Computed values

Lu2O3 [P-3m1], at 8 GPa | r2SCAN | lattice constant a 3.530 Å | lattice constant c 5.615 Å | density 10.91 g/cm³ | mean distance to the nearest neighbour 2.192 Å | mean distance from the Lu site to its 7 nearest neighbours 2.287 Å; vs measured: Lu2O3 (Ia-3) at ambient pressure: density = 9.4 g/cm³ (powder)
Mg3ZnO4 [P-43m], at 4 GPa | r2SCAN | lattice constant a 4.513 Å | density 3.655 g/cm³ | mean distance to the nearest neighbour 1.951 Å | shortest distance from Mg to its first shell of neighbours 1.948 Å | longest distance from Mg to its first shell of neighbours 1.948 Å | change in volume -2.772 %
Zn2MgF6 [P-31m], at 12 GPa | r2SCAN | lattice constant a 4.989 Å | lattice constant c 4.216 Å | density 4.918 g/cm³ | mean distance to the nearest neighbour 1.952 Å | shortest distance from F to its first shell of neighbours 1.943 Å | longest distance from F to its first shell of neighbours 1.984 Å
NaMgAs [P4/nmm] | r2SCAN | lattice constant a 4.386 Å | lattice constant c 7.100 Å | density 2.972 g/cm³ | mean distance to the nearest neighbour 2.773 Å; vs measured: a = 4.417, c = 7.13 Å (diffraction)
Al2Ti5 [C2/m], at 6 GPa | r2SCAN | lattice constant a 9.217 Å | lattice constant b 3.819 Å | lattice constant c 6.333 Å | density 4.397 g/cm³ | mean distance to the nearest neighbour 2.756 Å
NiAs-type CoSb | PBEsol | lattice constant a 3.822 Å | lattice constant c 5.123 Å | density 9.259 g/cm³ | mean distance to the nearest neighbour 2.551 Å; vs measured: a = 3.87, c = 5.19 Å (NiAs type), density = 8.8 g/cm³ (hexagonal, 298 K)
NbV4C4 [I4/m] | r2SCAN | lattice constant a 6.726 Å | lattice constant c 4.111 Å | density 6.156 g/cm³ | mean distance to the nearest neighbour 1.983 Å
AlAgO2 [P63/mmc] | r2SCAN | lattice constant a 2.879 Å | lattice constant c 12.25 Å | density 6.298 g/cm³ | mean distance to the nearest neighbour 1.965 Å | mean distance from Al to its 6 nearest neighbours 1.916 Å; vs measured: a = 2.896, c = 12.219 Å (diffraction)
Ga2La2O2Se3S [Pmc21] | HSE06 | lattice constant a 5.625 Å | lattice constant b 5.995 Å | lattice constant c 11.80 Å | density 5.992 g/cm³ | mean distance to the nearest neighbour 2.198 Å
V2Mg3O8 [Cmce] | r2SCAN | lattice constant a 6.031 Å | lattice constant b 11.44 Å | lattice constant c 8.290 Å | density 3.517 g/cm³ | mean distance to the nearest neighbour 1.788 Å | shortest distance from V to its first shell of neighbours 1.694 Å; vs measured: a = 6.065, b = 11.442, c = 8.316 Å (orthorhombic, powder XRD, on the paper's own axes), density = 3.473 g/cm³ (orthorhombic, calculated from X-ray cell)
Mo5Lu [P4/mmm] | r2SCAN | lattice constant a 3.180 Å | lattice constant c 10.06 Å | density 10.68 g/cm³ | mean distance to the nearest neighbour 2.747 Å | shortest distance from Mo to its first shell of neighbours 2.684 Å | longest distance from Mo to its first shell of neighbours 3.180 Å
Zn4ScCa [Pmmm] | PBEsol | lattice constant a 3.273 Å | lattice constant b 4.378 Å | lattice constant c 7.645 Å | density 5.253 g/cm³ | mean distance to the nearest neighbour 2.654 Å
CuC2N3 [Cmcm] | rVV10 | lattice constant a 3.443 Å | lattice constant b 5.881 Å | lattice constant c 15.91 Å | density 2.672 g/cm³ | mean distance to the nearest neighbour 1.300 Å; vs measured: a = 3.563, b = 6.111, c = 15.259 Å (293 K, powder X-ray diffraction, on the paper's own axes)
Hf2AsTe2 [C2/m] | r2SCAN+D3(BJ) | lattice constant a 6.695 Å | lattice constant b 3.871 Å | lattice constant c 10.16 Å | density 8.880 g/cm³ | mean distance to the nearest neighbour 2.763 Å | mean distance from As to its 6 nearest neighbours 2.692 Å
InScN2 [P3m1], -4.5% uniaxial strain along [1-100] | r2SCAN | lattice constant a 3.452 Å | lattice constant c 5.572 Å | density 5.258 g/cm³ | mean distance to the nearest neighbour 2.108 Å | shortest distance from In to its first shell of neighbours 2.145 Å | longest distance from In to its first shell of neighbours 2.180 Å
NaFeS3 [R-3], -2% biaxial strain in the (0001) plane | r2SCAN | lattice constant a 5.838 Å | lattice constant c 19.01 Å | density 3.107 g/cm³ | mean distance to the nearest neighbour 2.321 Å | shortest distance from Na to its first shell of neighbours 2.831 Å | longest distance from Na to its first shell of neighbours 3.347 Å